Computed values

formula & space group & system & theory & remark & result & observed \\
\hline
rock salt AgF & No. 225 & - & PBE & the same as its TO mode, since it is a metal in this method & LO phonon at Γ 159 cm⁻¹ & zone-centre LO phonon = 9.6 THz (NaCl structure) \\
aragonite-type PbCO₃ & - & - & PBEsol & - & energy of formation -1.44 eV/atom & formation enthalpy = -699.2 kJ/mol (cerussite, 298.15 K) \\
tetragonal CsAuCl₃ perovskite & - & - & PBE & - & volume 32.9 Å³/atom & volume = 30.49 Å³/atom (diffraction) \\
Cr₃B₄ & No. 71 & - & HSE06 & - & energy of formation -0.21 eV/atom & formation enthalpy = -281.2 kJ/mol (orthorhombic, 298 K) \\
PtTe & No. 166 & - & vdW-DF2 & - & longitudinal speed of sound 2.61 km/s; transverse speed of sound 1.37 km/s; Debye temperature 146 K & - \\
ferberite (FeWO4) & P2/c & on the r2SCAN+U structure & PBE0 & - & computed band gap 3.06 eV & - \\
CsCuZrS₃ & No. 63 & - & PBE0 & - & volume 24.1 Å³/atom & - \\
sanbornite (BaSi₂O₅) & - & - & r²SCAN+D3 & - & static permittivity 7.5 & static permittivity = 6.7 (polycrystal, 92% dense, Hakki-Coleman resonator) \\